Simulation summary

* AcSCl [Pnma]: r2SCAN average volume per atom 27.4 Å³/atom
* CaIrF6 [R-3]: r2SCAN average volume per atom 14.9 Å³/atom
* Sc3PtAu2In3 [P-62m], no spin: r2SCAN average volume per atom 20.0 Å³/atom
* K₄CuO₄ [P4̄2₁c]: r2SCAN average volume per atom 18.0 Å³/atom
* ZrMn₄Al₈ [I4/mmm]: r2SCAN average volume per atom 14.9 Å³/atom
* BaAlGeH [P3m1]: PBE average volume per atom 21.7 Å³/atom; vs measured: volume = 21.32 Å³/atom (300 K, diffraction)
* Cl₂·2H₂O [P2₁/c]: r2SCAN+D4 average volume per atom 12.4 Å³/atom
* HgHfSe₂ [P3̄m1]: r2SCAN+rVV10 average volume per atom 26.3 Å³/atom
* Sr₃PbS₄ [Pm3̄m]: PBE average volume per atom 27.6 Å³/atom
* K₄BaP₂ [R3̄m]: r2SCAN+rVV10 average volume per atom 32.5 Å³/atom
* Li₃Zn₂ScS₅ [P3m1]: r2SCAN average volume per atom 17.7 Å³/atom
* PbSc2O4 [Cmcm]: r2SCAN average volume per atom 13.0 Å³/atom
* calcium fluorosilicate (CaSiF₆) [Fm3̄m]: r2SCAN average volume per atom 15.2 Å³/atom
* Tl₂PbTeBr₂ [P3m1]: r2SCAN average volume per atom 36.6 Å³/atom
* Sr₂EuI₄Cl₂ [C2/c]: PBE average volume per atom 49.0 Å³/atom
* SrHgSnS4 [Ama2]: r2SCAN+rVV10 average volume per atom 25.8 Å³/atom
* KH₄Cl₅ [P4/nmm]: r2SCAN+rVV10 average volume per atom 23.8 Å³/atom
* Ba₂Cu₂O₅ [Pbam]: r2SCAN average volume per atom 13.9 Å³/atom
* Li₂AgSb [F4̄3m]: r2SCAN average volume per atom 18.1 Å³/atom; vs measured: volume = 17.83 Å³/atom (diffraction)
* MgBrF₅ [Imma]: PBE average volume per atom 17.7 Å³/atom
* Li₂MgGeS₄ [I4̄]: r2SCAN average volume per atom 20.9 Å³/atom
* RaBaTe₂ [P4/mmm]: HSEsol average volume per atom 37.6 Å³/atom
* Tm₄AuN₃ [P6₃/mmc]: r2SCAN average volume per atom 15.9 Å³/atom
* tellurium (Te) [Immm]: PBE average volume per atom 33.3 Å³/atom; vs measured: Te (P3121): volume = 33.94 Å³/atom (diffraction)